First-principles data

Formula & Space group & System & Theory & Remark & Calculated band gap [eV] & experiment \\
\hline
CdAl2O4 & P21/m & +2% biaxial strain in the (001) plane & PBEsol & - & 2.4 & - \\
PtRu₂Nb & No. 123 & - & LDA & - & 0.0 & - \\
In₄Ir₂Mn & No. 166 & - & PBEsol & not the ground state & 0.0 & - \\
PtSiGe & No. 131 & - & PBEsol & - & 0.0 & - \\
LiFeBr2I2 & C2 & -1.5% biaxial strain in the (001) plane & HSEsol & - & 2.6 & - \\
LiAlS₂ (lithium aluminum disulfide) & No. 166 & - & HSE06 & - & 2.9 & - \\
Ga₂TeSe & No. 186 & - & SOGGA11-X & - & 2.8 & GaTe0.5Se0.5 (alloy, monoclinic, C2/m): band gap 1.8 eV (nanostructure, photoluminescence) \\
β-quartz silicon(IV) oxide & - & - & LDA & - & 5.5 & SiO2 (amorphous, fused silica): band gap 9.0 eV (298 K) \\
PdNiK₄S₄ & No. 12 & ε_biax = -2.4% in the (001) plane & HSE06 & - & 2.2 & - \\
Pd₃Mo & No. 166 & - & HSE06 & - & 0.0 & - \\
Co₂NbTaSi₄ & No. 115 & - & HSE06 & - & 0.0 & - \\
GeSb₆S₁₀ & No. 166 & under 0.5 GPa pressure & B1WC & - & 0.9 & - \\
C₁₂H₁₂Br₂Cl₂CuN₂ & No. 2 & biaxially strained by +3% in the (001) plane, cell otherwise fixed & r2SCAN+D4 & - & 1.3 & - \\
Co2Pt5Ni3 & C2/m & +0.8% biaxial strain in the (001) plane & PBEsol+DMFT & - & 0.0 & - \\
Ba₂Ge₂AsP₃ & No. 5 & - & vdW-DF-C09 & - & 0.2 & - \\
Sc₃As₂Se & No. 164 & - & HSE06 & - & 0.0 & - \\
monoclinic benzene (C₆H₆) & No. 14 & under 1.5 GPa pressure & non-SCC DFTB+LJ (tight binding) & - & 5.4 & - \\
BiInAu₃ & No. 156 & ε_biax = +2% in the (0001) plane & WC & - & 0.0 & - \\
SrP3 & C2/m & - & AM05 & - & 0.0 & - \\
Rh5Fe & P4/mmm & at 15 GPa & optB88-vdW & not the ground state & 0.0 & - \\
PdTe₂ (palladium ditelluride) & No. 205 & under 4 GPa pressure & r2SCAN & - & 0.0 & PdTe2 (P-3m1) at ambient pressure: band gap 0 eV (a metal, no gap) \\
Ga₃Al₅P₄As₄ & No. 1 & - & HSE06 & - & 0.0 & - \\
Cd₆S₅Te & No. 146 & +1% [11̄00] uniaxial strain, lateral dimensions fixed & r2SCANh & - & 1.9 & - \\
VNbO₅ & No. 129 & -1% strain applied along the [001] axis & r2SCAN & - & 2.1 & - \\
Sn₂SBr₂ & No. 166 & - & LDA & - & 0.7 & - \\
NaHSe (sodium hydroselenide) & No. 9 & - & B3PW91 & - & 4.0 & - \\
MgZn₃O & No. 221 & - & HSE06 & - & 0.0 & - \\
InGa5Te3Se3 & Cm & at 1 GPa & HSEsol & - & 1.5 & - \\
NiPd₂RhFe₄ & No. 123 & - & AM05 & - & 0.0 & - \\
AgMg₂F₅ & No. 63 & ε_biax = -2% in the (001) plane & HISS+SOC & - & 5.3 & - \\
In₄B₃P₆Sb & No. 160 & - & PBEsol & - & 0.0 & - \\
A15 Nb3Sn & Pm-3n & +2% biaxial strain in the (001) plane & LDA (VWN) & - & 0.0 & unstrained Nb3Sn (A15, Pm-3n): band gap 0 eV (a metal, no gap) \\